At the DFT (r2SCAN) level, a 2D slab of InLiCl4 shows an electron affinity χ of 4.39 eV. At the optB88-vdW level, WSeTe (Pm, #6) ((001)-plane biaxial strain: +1%) shows a calculated electronic band gap of 0.00 eV. According to DFT-PBE, barium aluminum tantalate (Ba2AlTaO6) (P4/mmm, #123) (sheared by +1.8% between the [100] and [001] axes) (remark: doubtful) has an effective mass of electrons of 0.43 m₀. According to GW (G₀W₀@PBE), GaAl3Sb4 (P-43m, #215) has a calculated direct gap E_g,dir of 1.171 eV. As measured, SrTiO3 (Pm-3m) has a highest zone-centre phonon of 544 cm⁻¹ (cubic perovskite, single crystal, 300 K, infrared ellipsometry). At the DFT-PBE level, cubic strontium titanate (remark: without LO-TO splitting) shows a maximum zone-center phonon frequency (no LO-TO splitting) of 509 cm^-1. According to GFN1-xTB (tight binding), SiGe3 (P-6m2, #187) (+1% uniaxial strain parallel to [1-100]) has an atomic volume of 23.8 Å3/atom. According to LDA (VWN), ZrSiC2 (R3m, #160) ((0001)-plane biaxial strain: +3.6%) has a calculated direct gap E_g,dir of 1.116 eV. At the SCAN level, SnSiO4 (Cmmm, #65) shows a calculated electronic band gap of 2.95 eV. According to DFT (r2SCAN), CuZr (Pm-3m) (-0.8% uniaxial strain along [110]) has a N(E) within ~0.2 eV of E_F of 1.336 states/eV per atom, an average v_F of 3.043 10⁵ m/s and a largest local magnetic moment (spin contribution) of 0.001 μ_B. According to DFT-PBEsol, ZnCdSi2O6 (R3, #146) has an effective mass of electrons of 0.31 m₀. In the lab, unstrained KNbO3 (P4mm) shows a volume of 12.98 Å³/atom (diffraction). At the DFT-PBE level, potassium niobate (KNbO3) (P4mm, #99) (+0.8% uniaxial strain parallel to [100]) shows an atomic volume of 13.5 Å3/atom. At the PET-OMat-S (machine-learned potential) level, PbSi2C3 (P63mc) (+3% biaxial strain in the (11-20) plane, other dimensions held) shows a strain energy of 26.54 meV/atom and an average in-plane stress (tensile positive) of 10.26 GPa. According to DFT-PBE, Ga2AlB3Sb6 (P3m1) (remark: doubtful: it includes the strain energy of another functional's geometry) has an enthalpy of formation of 0.31 eV per atom. According to DFT-PBE, Zn3Mn (Cmmm, #65) (remark: not the ground state) has a magnetic moment per atom of 0.64 μ_B/atom. At the revTPSS level, AlGaN2 (P3m1, #156) ((0001)-plane biaxial strain: +0.5%) shows a calculated direct gap E_g,dir of 2.622 eV. At the DFT-PBE level, AuCoVY (Amm2, #38) (under 10 GPa pressure) shows a longest V bond length in the first coordination shell of 2.290 Å and a relative volume change of -9.959 %. At the DFT-PBE level, AlInPSb (Pmm2, #25) (remark: without LO-TO splitting) shows a maximum zone-center phonon frequency (no LO-TO splitting) of 348 cm^-1. In the lab, Ga2S3 (Cc) shows a volume of 21.34 Å³/atom (294 K, diffraction). According to DFT-PBEsol, monoclinic gallium(III) sulfide has an atomic volume of 21.2 Å3/atom. According to PET-OMat-S (machine-learned potential), a 2D slab of zirconium disulfide (ZrS2) has a mean 2D Young's modulus of 69.37 N/m. At the DFT-PBEsol level, GaInAl2O6 (P-6m2, #187) shows an atomic volume of 11.0 Å3/atom. At the DFT-PBE level, Ru3TaTi2 (P4/mmm, #123) shows an atomic volume of 15.0 Å3/atom. At the DFT-PBE level, PbSiC2 (P3m1) (-1.5% biaxial strain in the (10-10) plane, other dimensions held) shows a lowest optical-branch frequency at the BZ center (negative for an imaginary mode) of 134.2 cm^-1. As measured, unstrained NaNbO3 (Pbcm) has a band gap of 3.78 eV (295 K, spectroscopic ellipsometry). At the DFT (r2SCAN) level, NaNbO3 (Pna21) (+1.5% biaxial strain in the (001) plane) shows a calculated electronic band gap of 3.09 eV. According to MACE-MPA-0 (machine-learned potential), NbAlPb2O6 (Pmm2, #25) has an atomic volume of 13.0 Å3/atom. According to MACE-MPA-0 (machine-learned potential), Zn2Mg2CaBa (Amm2, #38) ((100)-plane biaxial strain: +1%) has an atomic volume of 26.7 Å3/atom. At the hybrid DFT (HSE06) level, ScBi2FeO6 (R3) shows a largest local magnetic moment (spin contribution) of 4.202 μ_B. According to rev-vdW-DF2, MoSeTe (Pm) (+0.5% uniaxial strain along [001]) has a strain energy of 0.035 meV/atom and a σ_uniaxial (tensile > 0) of 0.218 GPa. According to DFT (r2SCAN), Cu5IrWTi3 (Amm2, #38) (under 6 GPa pressure) has a calculated electronic band gap of 0.00 eV. At the PBE0@PBE level, Ge3SiO8 (P2, #3) ((001)-plane biaxial strain: +0.5%) shows a calculated direct gap E_g,dir of 5.184 eV. According to r2SCAN+rVV10, LaYNb2O8 (C2) (-1.5% uniaxial strain along [010], other dimensions held) has a strain energy of 1.982 meV/atom and a σ_uniaxial (tensile > 0) of -3.286 GPa. In the lab, TiSi2 (Fddd) shows a plasma energy of 4.2 eV (Drude fit to optical constants). According to DFT-PBEsol, C54 titanium disilicide has a N(E) within ~0.2 eV of E_F of 0.363 states/eV per atom, a direction-averaged ω_p of 5.138 eV and a direction-averaged resistivity scaling figure of merit (ρ_0λ) of 12.25 10⁻¹⁶ Ω m². At the DFT (r2SCAN) level, NaSb2 (Fd-3m, #227) shows a bulk elastic modulus of 39 GPa.